Calculated properties

Mg₂(PO₄)Cl (Pna2₁, orthorhombic) by a hybrid's calculation of manganese's light (HSE06 ΔSCF on r2SCAN+U's structure, scaled to measurement) -> Mn²⁺ emission energy 2.051 eV